PBEsol+SOC gives Ti2TaV3C4 (space group P-3m1, trigonal) a theoretical bandgap of 0.0 eV.
DFT-r2SCAN predicts that Pd4AuCuSn4 (space group Pm, monoclinic) (+2.4% strain applied along the [010] axis) has a near-Fermi-level density of states (DOS, window half-width ≈ 0.2 eV) of 0.327 states/eV per atom, an E_strain of 3.311 meV atom⁻¹ and a uniaxial normal stress (compression negative) of 2.332 GPa.
DFT-HSE06 gives KBaP (space group F-43m, cubic) ((110) in-plane biaxial strain of -1.2%) a theoretical bandgap of 1.8 eV.
vdW-DF-C09 predicts that FeCo3Ni4 (space group Immm) (+1.6% biaxial strain in the (100) plane) has a net magnetic moment μ of 1.3 μ_B/atom.
DFT (LDA) predicts that Cs2ScAlF4Cl4 (space group I4/mmm, tetragonal) (with the lattice vectors of Rb2ScAlF4Cl4) has a theoretical bandgap of 4.3 eV.
DFT-r2SCAN predicts that InLuGe2O7 (space group C2/m, monoclinic) (remark: doubtful: it includes the strain energy of another functional's geometry) has a ΔHf of -2.4 eV atom⁻¹.
r²SCAN+rVV10 gives Ge2Bi2S2Te3 (space group R3m, rhombohedral) an electron effective mass m* of 0.24 m_e.
DFT-r2SCAN gives Hf3Zr2TiPd6 (space group Cmm2, orthorhombic) a V/N of 18 Å³/atom.
r²SCAN-L gives Al3Se4 (space group R-3m, rhombohedral) a near-Fermi-level density of states (DOS, window half-width ≈ 0.2 eV) of 0.178 states/eV per atom.
PET-OMat-S (machine-learned potential) predicts that Co3Ge (space group P63/mmc, hexagonal) has a ΔHf of -0.1 eV atom⁻¹.
rVV10 predicts that ferroelectric thiourea (CH4N2S) has a V/N of 11 Å³/atom.
DFT-PBEsol gives PdPtFe6 (space group P-6m2, hexagonal) (remark: doubtful: it relaxed to a cell whose proportions differ from the given one's by over 8%) a ΔHf of 0.1 eV atom⁻¹.
r²SCAN-L gives TeSe (space group P63mc, hexagonal) a V/N of 45 Å³/atom.
DFT-r2SCAN predicts that SrPbSe2 (space group P4/mmm) has a crystallographic density Dx of 6.215 g/cc, an average nearest-neighbor distance of 3.113 Å, an a-axis lattice constant of 4.402 Å, a c of 6.242 Å and an average distance from the Pb site to its 6 nearest neighbors of 3.116 Å.
Measurements on ScCuS2 (P3m1) find a smallest direct gap of 2.3 eV (optical absorption). DFT-HSE06 gives ScCuS2 (space group R-3m, rhombohedral) a theoretical direct band gap of 3.225 eV and a mh* (harmonic average over directions) of 0.470 m_e.
DFT-HSE06 predicts that Mn9Cd3CN2 (space group P-3m1, trigonal) has a near-Fermi-level density of states (DOS, window half-width ≈ 0.4 eV) of 0.221 states/eV per atom, a spin polarisation of the electronic states near the Fermi level of -33.28 % and a maximum site-projected spin moment of 3.673 μ_B.
WC predicts that V2MoNi (space group P4/mmm, tetragonal) (at p = 3 GPa) (remark: doubtful) has an average vF of 2.431 10⁵ m/s.
B1WC predicts that NaGaTe2 (space group P-4m2, tetragonal) has a strong-absorption edge at α = 10 × 10⁴ cm⁻¹ of 3.021 eV, a reflectance at 589 nm of 20.83 %, a 589 nm refractive index of 2.659, an extinction coefficient at 589 nm of 0.219, a 193 nm refractive index of 2.024 and an extinction coefficient at 193 nm of 1.944.
BEEF-vdW predicts that LaPtGa2 (space group Cmcm, orthorhombic) has a ΔHf of -0.9 eV atom⁻¹.
HISS gives LaAu4Pb3 (space group P4/mmm) (remark: doubtful) a near-Fermi-level density of states (DOS, window half-width ≈ 0.2 eV) of 0.269 states/eV per atom.
PET-OMat-S (machine-learned potential) gives LiRhNiGa (space group F-43m, cubic) a V/N of 12 Å³/atom.
Experimentally, unstrained MnTe (P63/mmc) has a volume of 25.20 Å³/atom (diffraction). DFT-PBEsol gives MnTe (space group P63/mmc, hexagonal) ((0001) in-plane biaxial strain of +1%) a V/N of 22 Å³/atom.
DFT (LDA) gives SnSb2O6 (space group P-31m, trigonal) (remark: doubtful: it includes the strain energy of another functional's geometry) a ΔHf of -1.7 eV atom⁻¹.
DFT-PBEsol gives AuHgS (space group Cmcm, orthorhombic) a near-Fermi-level density of states (DOS, window half-width ≈ 0.2 eV) of 0.526 states/eV per atom.
DFT-r2SCAN predicts that FePd8Cu2 (space group C2/m, monoclinic) has a near-Fermi-level density of states (DOS, window half-width ≈ 0.4 eV) of 0.806 states/eV per atom, a spin polarisation of the electronic states near the Fermi level of -29.39 % and a maximum site-projected spin moment of 3.627 μ_B.
DFT-HSE06 gives Al7PAs4Sb2 (space group R3m, rhombohedral) a theoretical direct band gap of 1.280 eV and a mh* (harmonic average over directions) of 0.304 m_e.
DFT-r2SCAN gives Ti5Ir (space group Cmmm, orthorhombic) a ΔHf of -0.4 eV atom⁻¹.
WC predicts that SrBaHfVO6 (space group F-43m) (spins ferromagnetic) has a ΔHf of -3.1 eV atom⁻¹.
DFT-r2SCAN predicts that In8N3As4Sb (space group P3m1) has a ΔHf of 0.0 eV atom⁻¹.
HSE06+D3 gives Rn (space group P63/mmc, hexagonal) a theoretical bandgap of 6.1 eV.
DFT-PBEsol predicts that CrVZrN3 (space group P3m1, trigonal) has a near-Fermi-level density of states (DOS, window half-width ≈ 0.2 eV) of 0.475 states/eV per atom, a spin polarisation of the electronic states near the Fermi level of -3.18 % and a maximum site-projected spin moment of 2.047 μ_B.
SCAN0 gives K2BaSnI6 (space group R3, rhombohedral) (at p = 2 GPa) a theoretical direct band gap of 4.479 eV.